Crystal	Symmetry	Case	Method	Remark	Result	measured
K3Sb	P63/mmc	(0001) surface, 10.7 Å film	HSE06@PBE	-	calculated energy gap 1.0 eV	K3Sb (hexagonal, Na3As type, P63/mmc): band gap 1.1 eV (n-type)
intermetallic AlIn	P4/mmm	-	DFT (PBE)	-	volume 22 Å³ per atom	-
hafnium zirconium niobium nitride (HfZr$_{2}$NbN$_{4}$)	P$\bar{6}$m2	(11$\bar{2}$0) face, 6.2 Å film	MACE-MPA-0 (machine-learned potential)	-	specific surface energy 2.2 J/m^2	-
intermetallic TaNbTc$_{2}$	Fm$\bar{3}$m	-	SevenNet-0 (machine-learned potential)	-	ΔE$_{f}$ -0.4 eV atom⁻¹	-
indium gallium aluminum arsenide (In$_{2}$GaAlAs$_{4}$)	Cm	(010) face, 10.4 Å film	DFT (PBE)	-	electron affinity χ 4.2 eV	-
indium gallium arsenide (In$_{6}$GaAs$_{7}$)	P1	neutral vacant In site (site 1 of 6), 28-atom cell	DFT (PBEsol)	-	average displacement of first-nearest-neighbor atoms away from the defect site -0.427 Å; maximum host-atom displacement 0.497 Å	-
Ga$_{3}$Al$_{3}$As$_{5}$P	Cm	-	r2SCAN meta-GGA	doubtful: it includes the strain energy of another functional's geometry	ΔE$_{mix}$ vs. P1 GaAlAs$_{2}$ and P1 GaAlP$_{2}$ 6.411 meV per atom	-
SnGeSi	P3m1	In substituting for Ge (next to 1 Ge and 3 Sn), 1 in 8	r2SCAN meta-GGA	-	energy of substitution 0.6 eV	-
Al$_{4}$P$_{3}$As	R3m	(11$\bar{2}$0) face, 3.9 Å film	DFT (PBEsol)	-	electron affinity χ 3.8 eV	-
BaPb$_{2}$As$_{2}$O$_{8}$	P1	-	DFT (PBEsol)	-	volume 15 Å³ per atom	-
WMoS3Se	Cm	-	DFT (PBE)	doubtful: it includes the strain energy of another functional's geometry	ΔE$_{f}$ -0.8 eV atom⁻¹	-
WSSe	P$\bar{6}$m2	As at the Se position, 1 in 8	GFN1-xTB (tight binding)	-	calculated widest gap in the density of states around E$_{F}$ 0.838 eV; calculated highest occupied to lowest unoccupied eigenvalue gap 0.000 eV	WSSe (P3m1): optical gap 1.84 eV (film, 1 layer, photoluminescence band centre)
scheelite-type silver perrhenate	-	(001) face, 14.5 Å film	BLYP	-	calculated energy gap 2.4 eV	-
SiGe	Pmma	(001) face, 22.4 Å film, hydrogen-capped	DFT (PBE)	-	valence band maximum below the vacuum level 4.5 eV	-
hafnium vanadium oxide (HfVO$_{4}$)	-	(010)-oriented film, about 13 Å thick ({110} on the underlying tetragonal axes), with Se for the outermost O	HSE06 hybrid DFT	-	largest single-site spin moment (m$_{max}$) 1.086 μB	-
RhPd	P-6m2	-	DFT (PBE)	-	N(E) within ~0.4 eV of E$_{F}$ 1.972 states/eV per atom	-
SnGe$_{4}$SiN$_{8}$	C2/m	C at the N position (next to 3 Ge and 1 Si), 6.25% C	DFT-LDA	doubtful	total spin magnetic moment of the cell 0.374 μB; largest single-site spin moment (m$_{max}$) 0.073 μB	-
GaAl2N3	P3m1	neutral N vacancy (next to 4 Al), under +2% of biaxial strain in the (0001) plane ({111} on the underlying cubic axes), 24-atom cell, from the pure elements	PET-OMat-S (machine-learned potential)	-	formation enthalpy 4.5 eV	-
tungsten molybdenum oxide (WMoO$_{6}$)	P4mm	N at the O position (next to 1 W), 16.7% N	DFT-LDA	-	calculated highest occupied to lowest unoccupied eigenvalue gap 0.000 eV	-
Ge$_{2}$SnSiO$_{8}$	Pm	-	DFT-LDA	doubtful: it includes the strain energy of another functional's geometry	ΔE$_{f}$ -2.2 eV atom⁻¹	-
scandium indium nitride (Sc$_{3}$InN$_{4}$)	R$\bar{3}$m	(11$\bar{2}$0) face, 8.0 Å film	PBE0	-	calculated smallest direct gap 2.184 eV	-
magnesium zirconium antimonide (MgZrSb$_{2}$)	R$\bar{3}$m	Sn at the Sb position, 1 in 14	PET-OMAD-S (machine-learned potential)	-	energy of substitution 0.9 eV	-
Ge3Sn3P6N2	P-6	-	PET-MAD-S 1.6 (machine-learned potential)	-	ΔE$_{f}$ 0.1 eV atom⁻¹	-
Ag3In	P-6m2	Au substituting for Ag (next to 9 Ag and 3 In), 3.7% Au	DFT (PBE)	-	lattice parameter a 3.077 Å; c 9.478 Å; average bond length at the dopant site (12 nearest neighbors) 3.017 Å; atomic volume change ΔΩ/Ω$_{0}$ -0.269 %	-
Ba4Zr2SnPbO12	I4/mmm	-	DFT (PBEsol)	-	electron band mass 0.27 mₑ	-
chromium trioxide (CrO$_{3}$)	Ama2	-	PBE+D3(BJ)	-	lattice parameter a 5.750 Å; b lattice parameter 8.450 Å; c 4.787 Å	a = 5.743, b = 8.557, c = 4.789 Å (diffraction, on the paper's own axes)
Ge$_{2}$SiC	P$\bar{4}$m2	neutral Si on the C site, 32-atom cell, from the pure elements	DFT (PBEsol)	-	formation enthalpy -1.7 eV	-
hafnium diselenide (HfSe$_{2}$)	P6$_{3}$/mmc	two-dimensional crystal, 3 layers	PBE+D3(BJ)	-	calculated energy gap 0.3 eV	bulk HfSe2 (P-3m1): band gap 1.31 eV (20 K, transmittance and thermoreflectance)
BiSb$_{3}$Se$_{3}$Te$_{3}$	Pm	two-dimensional crystal, 2 layers	HSE06@PBE	doubtful	valence band maximum below the vacuum level 4.7 eV	-
potassium copper arsenide (K$_{2}$CuAs)	Cmcm	(010) face, 19.1 Å film	DFT (PBE)	-	average nearest-neighbor distance 2.827 Å; slab thickness d between the centres of the outermost atoms 18.31 Å; minimum nearest-neighbour distance 2.294 Å	-
rhodium(III) sulfide (Rh$_{2}$S$_{3}$)	-	(0001)-oriented film, about 8 Å thick, with Al for the outermost Rh	WC	-	electron affinity χ 5.3 eV	-
scandium indium nitride (ScIn$_{2}$N$_{3}$)	Cmc2$_{1}$	-	HSEsol	-	calculated energy gap 2.5 eV	-